We ran vdW-DF3-opt1 on HfPtGe [Pnma] and found that its V/N is 16.6 Å^3/atom.
When ilmenite-type ZnSiO3 [R-3, no. 148] (+2.4% [0001] uniaxial strain) is calculated with MACE-MPA-0+D3(BJ) (machine-learned potential), the V/N is 9.3 Å^3/atom. As measured, unstrained ZnSiO3 (C2/c) has a volume of 11.05 Å³/atom (diffraction).
When WPbBa2O6 [C2/m, no. 12] is calculated with SevenNet-0 (machine-learned potential), the V/N is 16.8 Å^3/atom.
When NaNi2Ga [P63/mmc] is calculated with SevenNet-l3i5 (machine-learned potential), the V/N is 18.9 Å^3/atom.
We ran r2SCAN meta-GGA on Cu2CdSnSeS3 [P1] and found that its V/N is 22.0 Å^3/atom.
When Al3Co3Si [R-3m, no. 166] is calculated with HSE06 hybrid DFT, the V/N is 12.3 Å^3/atom.
We ran DFT-LDA on CH3Cl [P21/c] (at 4 GPa) and found that its V/N is 8.6 Å^3/atom.
When CrNi3 [Pmmm] (+1.5% biaxial strain in the (001) plane) is calculated with MEAM (force field), the V/N is 11.4 Å^3/atom.
We ran DFT (PBEsol) on RhNi5MnTa [Pmmm, no. 47] (-1.6% [010] uniaxial strain) and found that its V/N is 11.7 Å^3/atom.
When Hf3Sb2 [R-3m] is calculated with DFT (PBEsol), the V/N is 23.3 Å^3/atom.
When TaPbNO2 [P4mm, no. 99] is calculated with SevenNet-l3i5 (machine-learned potential), the V/N is 14.3 Å^3/atom.
When Ga4Co5Fe [P4/mmm, no. 123] (+1.6% isotropic strain within the (100) plane) is calculated with SevenNet-0 (machine-learned potential), the V/N is 12.0 Å^3/atom.
When LiZrRhSi [F-43m] is calculated with MACE-MPA-0+D3(BJ) (machine-learned potential), the V/N is 14.2 Å^3/atom.
We ran DFT (PBEsol) on CoTiSr4O8 [Cmmm, no. 65] (under 12 GPa) and found that its V/N is 11.9 Å^3/atom.
We ran PET-MAD-S 1.6 (machine-learned potential) on Rb2AgYF6 [Fm-3m] and found that its V/N is 18.9 Å^3/atom.
We ran r2SCAN meta-GGA on VZrSi2O7 [C2, no. 5] (opposite spins on successive (010) layers) and found that its V/N is 11.7 Å^3/atom.
When PbSn3Te4 [Pm-3m, no. 221] (under 3 GPa) is calculated with DFT (PBEsol), the V/N is 29.9 Å^3/atom.
When NaSbF6 [Fm-3m] is calculated with DFT (PBEsol), the V/N is 18.4 Å^3/atom. Measurements on it find a volume of 17.13 Å³/atom (diffraction).
When C6N12O16 [P21/c] (at 1 GPa) is calculated with r2SCAN+D3(BJ)-ATM, the V/N is 11.1 Å^3/atom. In the lab, C6N12O16 (P21/c) at ambient pressure shows a volume of 12.14 Å³/atom (298 K, diffraction).
We ran WC on Mg2Zn2STe3 [R3m] and found that its V/N is 28.0 Å^3/atom.
We ran MS-B86bl on GeBi2Se2Te2 [R-3m] (at 4 GPa) and found that its V/N is 25.9 Å^3/atom.
We ran MACE-MPA-0 (machine-learned potential) on CrLiO2 [C2/m, no. 12] (+0.75% isotropic strain within the (001) plane) (remark: doubtful) and found that its V/N is 9.3 Å^3/atom. When unstrained CrLiO2 (R-3m) is measured, the volume is 8.76 Å³/atom (diffraction).
We ran HISS on L10 RhV (-1% [100] uniaxial strain) and found that its V/N is 13.0 Å^3/atom. In the lab, unstrained RhV (P4/mmm) shows a volume of 13.58 Å³/atom (diffraction).
When NiPtCo2 [P4/mmm, no. 123] is calculated with DFT (PBEsol), the V/N is 11.7 Å^3/atom.
When Fe6Mn [C2/m, no. 12] is calculated with DFT (PBEsol) (remark: not the ground state; doubtful), the V/N is 10.0 Å^3/atom.
When SrAcFeO4 [I4mm] (spins parallel) is calculated with rev-vdW-DF2, the V/N is 13.7 Å^3/atom.
We ran r2SCAN+SOC on PtZrSi [Pnma, no. 62] (+1.2% [100] uniaxial strain) and found that its V/N is 16.4 Å^3/atom. Measurements on unstrained PtZrSi (Pnma) find a volume of 16.17 Å³/atom (295 K, diffraction).
When PtSn2VSe8 [P3m1, no. 156] (-1.6% [0001] uniaxial strain) is calculated with r2SCAN+rVV10, the V/N is 23.3 Å^3/atom.
When MoAsP [Pca21] (+1% biaxial strain in the (001) plane) is calculated with r2SCAN meta-GGA, the V/N is 16.1 Å^3/atom.
We ran DFT (PBEsol) on Ni3CoSi4 [R3, no. 146] and found that its V/N is 10.9 Å^3/atom.
When SnIn2I4 [C2/m, no. 12] is calculated with DFT (PBEsol), the V/N is 42.8 Å^3/atom.
When PtAs2O2 [R-3m, no. 166] is calculated with vdW-DF-cx, the V/N is 16.1 Å^3/atom.